Relaxed structures from a DFT study of Li on Ti's site in BaTiO3 (P4mm)

They can include metastable forms and reference structures, such as a clean host or a free molecule. Learned potentials proposed many of the starting structures, and made any amorphous part.

A periodic cell (Ba12LiO36Ti11, charge +1, net moment 2 μB), relaxed in HSE06 with forces of up to 0.17 eV/Å left:
60
Lattice="-3.972 -7.944 -4.1134 3.972 -7.944 4.1134 -7.944 3.972 4.1134" pbc="T T T"
O -3.029 -6.003 -2.965
Ti -6.122 -5.962 -2.19
O -3.869 -9.868 -2.057
O -5.892 -7.9 -2.003
O -3.896 -6.018 -1.988
O -7.926 -5.938 -2.027
Li -1.655 -5.874 -1.687
O -5.907 -9.92 0.034
Ba -3.923 -7.964 0.021
Ba -7.922 -3.98 -0.041
Ba -3.933 -3.958 -0.029
O -1.954 -13.885 0.133
O -5.901 -5.978 0.121
O -5.899 -2.006 0.091
O -1.968 -1.959 0.114
O -2.017 -9.955 0.204
O -1.945 -5.978 0.222
Ti -5.981 -9.932 1.795
Ti -9.98 -6.094 1.842
Ti -5.951 -5.915 1.942
Ti -5.999 -1.984 1.914
Ti -2.035 -1.983 1.926
Ti -2.009 -9.93 1.996
Ti -2.007 -5.957 1.986
O -1.93 -11.96 2.148
O -7.852 -9.915 2.115
O 0.008 -9.905 2.086
O -9.891 -7.952 2.091
O -5.937 -7.988 2.146
O -1.981 -7.949 2.143
O 2.011 -7.883 2.084
O -3.936 -5.969 2.122
O 0.062 -5.952 2.116
O -7.934 -5.905 2.058
O -9.745 -4.148 2.118
O -5.891 -4.003 2.076
O -1.93 -3.938 2.105
O -7.769 -2.003 2.054
O -3.875 -1.972 2.091
O -5.907 0.027 2.062
O -5.923 -11.849 2.163
O -3.987 -9.931 2.193
Ba -0.013 -7.948 4.045
Ba -8.007 -7.847 4.003
Ba 0.004 -3.972 4.049
Ba -7.967 -0.029 4.042
Ba -3.968 -0.01 4.04
Ba -3.986 -7.936 4.094
Ba -7.936 -3.978 4.111
Ba -3.992 -3.981 4.053
O -5.965 -5.938 4.178
O -1.97 -5.926 4.233
O -5.923 -1.982 4.227
O -5.956 1.938 4.152
Ti -6.025 -6.027 6.02
Ti -2.062 -5.988 6.043
Ti -5.991 -2.041 6.036
O -5.903 -7.783 6.224
O -3.916 -5.925 6.167
Ba -4.057 -4.062 8.068

A periodic cell (Ba12LiO36Ti11, charge -1), relaxed in HSE06 with forces of up to 0.19 eV/Å left:
60
Lattice="-3.972 -7.944 -4.1134 3.972 -7.944 4.1134 -7.944 3.972 4.1134" pbc="T T T"
O -4.439 -5.906 -2.701
O -1.963 -12.011 -1.964
O -3.94 -9.973 -2.004
O -2.017 -8.09 -2.015
O -7.958 -5.921 -1.99
O -6.008 -7.888 -1.878
Ti -6.17 -6.058 -1.777
Ba -0.084 -3.977 -0.05
O -5.92 -9.942 -0.017
Ba -3.955 -8.018 0.026
Ba -3.927 -3.944 0.01
O -1.959 -9.962 0.145
O -9.936 -6.007 0.1
O -5.874 -5.915 0.059
Ba -8.034 -3.927 0.061
O -5.912 -1.945 0.093
O -2.023 -5.954 0.225
O -1.984 -1.951 0.159
O -1.581 -13.849 0.453
Ti -10.007 -5.916 1.944
Li -9.722 -1.967 1.923
Ti -6.002 -2.017 1.928
Ti -2.033 -10.012 1.989
Ti 1.895 -9.953 1.968
O -3.944 -9.892 2.046
O -5.936 -7.856 2.044
Ti -1.998 -6.04 1.999
O -5.942 -11.911 2.072
O 1.956 -11.742 2.085
Ti -5.989 -10.01 2.105
O 0.019 -9.864 2.099
O -1.986 -7.906 2.147
Ti -5.953 -5.967 2.074
O -7.872 -5.945 2.063
O -5.917 -3.951 2.068
O -1.978 -3.955 2.134
Ti -2.04 -2.075 2.1
O -7.797 -1.966 2.064
O -3.932 -1.99 2.117
O -5.914 0.032 2.113
O -2.024 -11.828 2.23
O 2.01 -7.866 2.155
O 0.037 -5.963 2.182
O -3.977 -5.944 2.154
O -5.935 -9.905 3.898
Ba -7.898 -7.882 4.01
Ba -8.018 -3.954 4.032
Ba -4.017 -7.981 4.097
Ba 0.013 -7.981 4.11
Ba -3.96 -3.983 4.096
Ba -0.013 -3.974 4.107
Ba -7.939 3.897 4.083
O -5.974 -5.896 4.167
O -5.985 -1.992 4.175
Ba -4.006 -0.062 4.173
O -1.982 -5.976 4.255
Ti -5.971 -1.993 5.949
Ti -2.085 -6.027 6.069
O -3.973 -1.991 6.123
O -3.938 -5.944 6.199

A periodic cell (Ba12LiO36Ti11, charge +1, net moment 2 μB), relaxed in DD-RSH-CAM:
60
Lattice="-3.972 -7.944 -4.1134 3.972 -7.944 4.1134 -7.944 3.972 4.1134" pbc="T T T"
O -3.074 -5.991 -2.887
Ti -6.13 -5.966 -2.191
O -3.852 -9.872 -2.056
O -5.911 -7.903 -2.004
O -7.932 -5.944 -2.03
O -3.948 -6.004 -1.937
Li -1.64 -5.846 -1.68
Ba -7.922 -3.984 -0.052
O -5.905 -9.921 0.026
Ba -3.921 -7.959 0.032
Ba -3.931 -3.954 -0.029
O -1.955 -13.89 0.145
O -5.917 -5.978 0.129
O -5.902 -2.005 0.092
O -1.963 -1.954 0.125
O -2.006 -9.962 0.218
O -1.939 -5.97 0.23
Ti -5.978 -9.935 1.784
Ti -9.967 -6.101 1.835
Ti -5.962 -5.918 1.939
Ti -5.993 -1.987 1.907
Ti -2.033 -1.982 1.925
Ti -2.003 -9.935 1.999
Ti -2.01 -5.958 1.985
O -1.945 -11.961 2.148
O -5.922 -11.846 2.148
O -7.846 -9.923 2.108
O 0.011 -9.901 2.086
O -5.927 -8 2.135
O -1.978 -7.952 2.146
O -9.891 -7.948 2.084
O -3.929 -5.966 2.117
O 0.069 -5.952 2.118
O -7.922 -5.924 2.057
O -9.775 -4.135 2.114
O -5.888 -4.006 2.069
O -1.927 -3.94 2.102
O -7.757 -2.003 2.056
O -3.873 -1.978 2.086
O -5.913 0.026 2.054
O -3.987 -9.931 2.178
Ba -0.011 -7.953 4.041
Ba -7.997 -7.858 3.998
Ba -3.99 -3.987 4.042
Ba 0.008 -3.977 4.046
Ba -7.971 -0.023 4.036
Ba -3.968 -0.018 4.036
Ba -3.989 -7.929 4.082
Ba -7.932 -3.974 4.11
O -5.966 -5.932 4.177
O -1.969 -5.933 4.236
O -5.917 -1.982 4.231
O -5.948 1.927 4.155
Ti -6.022 -6.012 6.011
Ti -2.055 -5.991 6.04
Ti -5.995 -2.038 6.027
O -5.898 -7.756 6.221
O -3.906 -5.92 6.16
O -5.927 -3.905 6.198
Ba -4.051 -4.066 8.063

A periodic cell (Ba12LiO36Ti11, charge -1), relaxed in DD-RSH-CAM with forces of up to 0.17 eV/Å left:
60
Lattice="-3.972 -7.944 -4.1134 3.972 -7.944 4.1134 -7.944 3.972 4.1134" pbc="T T T"
O -4.472 -5.908 -2.698
O -3.945 -9.975 -1.989
O -2.016 -8.113 -2.014
O -7.973 -5.923 -1.98
O -6.019 -7.881 -1.859
Ti -6.184 -6.053 -1.773
Ba -0.085 -3.976 -0.059
O -5.919 -9.944 0.017
Ba -3.947 -8.024 0.027
Ba -3.918 -3.936 0.003
O -9.948 -6.01 0.109
O -5.883 -5.911 0.059
Ba -8.036 -3.918 0.061
O -5.901 -1.944 0.103
O -1.959 -9.969 0.162
O -2.017 -5.95 0.246
O -1.979 -1.944 0.203
O -1.607 -13.853 0.467
Ti -10 -5.928 1.94
Li -9.689 -1.95 1.897
Ti -5.991 -2.019 1.929
Ti -2.019 -10.009 1.992
O -3.944 -9.895 2.047
O -5.938 -7.842 2.041
Ti -1.992 -6.033 2.005
O -5.947 -11.915 2.071
O 1.961 -11.72 2.082
Ti -5.979 -10.018 2.083
O 0.02 -9.865 2.1
O 2.004 -7.865 2.149
O -7.881 -5.952 2.062
Ti -5.949 -5.968 2.056
O -3.984 -5.943 2.149
O 2.003 -4.075 2.144
O -1.979 -3.954 2.147
O -5.918 -3.95 2.064
Ti -2.031 -2.071 2.095
O -7.78 -1.967 2.059
O -3.927 -1.992 2.126
O -5.921 0.037 2.108
O -2.031 -11.826 2.24
O -1.99 -7.907 2.15
O 0.034 -5.967 2.177
O -5.938 -9.902 3.877
Ba -7.897 -7.897 4.008
Ba -8.027 -3.958 4.022
Ba -4.013 -7.989 4.086
Ba 0.013 -7.985 4.103
Ba -3.955 -3.982 4.086
Ba -0.006 -3.972 4.107
Ba -7.933 3.909 4.082
O -5.977 -5.896 4.165
O -5.985 -1.995 4.172
Ba -4.008 -0.068 4.171
O -1.983 -5.978 4.263
Ti -5.967 -1.997 5.937
Ti -6.032 -5.971 6.046
Ti -2.079 -6.026 6.066
O -3.983 -1.995 6.121
O -3.947 -5.935 6.196
